Calculated properties

Crystal	Symmetry	Case	Functional	Remark	ω$_{max}$(Γ) [1/cm]	measured
orthorhombic Si$_7$C	Pmm2	-	SevenNet-0 (machine-learned potential)	without LO-TO splitting	591	-
rhombohedral Cd$_2$AlBiO$_6$	R3	-	PBEsol	without LO-TO splitting	594	-
orthorhombic SeOF$_2$	Pca2$_1$	at 2 GPa	PET-OMAD-S+D3(BJ) (machine-learned potential)	without LO-TO splitting	885	-
TlInCl3	R3	+1.5% biaxial strain in the (0001) plane	PBEsol	without LO-TO splitting	248	-
tetragonal VAu	P4/nmm	-	MACE-MPA-0 (machine-learned potential)	without LO-TO splitting	168	-
TiHfTaSe6	P3m1	-	r²SCAN+rVV10	without LO-TO splitting	306	-
tetragonal Cs$_2$AgCl$_7$	I4/mmm	uniaxial [001] strain of +1.6%	PBEsol	without LO-TO splitting	354	-
triclinic CuNb$_2$S$_5$O	P1	uniaxial [010] strain of +3%	PET-OMAD-S (machine-learned potential)	without LO-TO splitting	639	-
hexagonal WN$_2$	P$\bar{6}$m2	ε$_{biax}$ = +1.2% in the (10$\bar{1}$0) plane	PBEsol	without LO-TO splitting	1031	-
rhombohedral Al$_2$O$_3$	R$\bar{3}$	-	PET-OMAD-S (machine-learned potential)	without LO-TO splitting	717	Al2O3 (corundum, R-3c): highest zone-centre phonon 751 cm⁻¹ (ceramic, Raman backscattering)
orthorhombic In$_3$Ni$_2$	Immm	-	PET-OMat-S (machine-learned potential)	without LO-TO splitting	213	-
tetragonal VMnIn	I4mm	-	MACE-MPA-0 (machine-learned potential)	without LO-TO splitting	193	-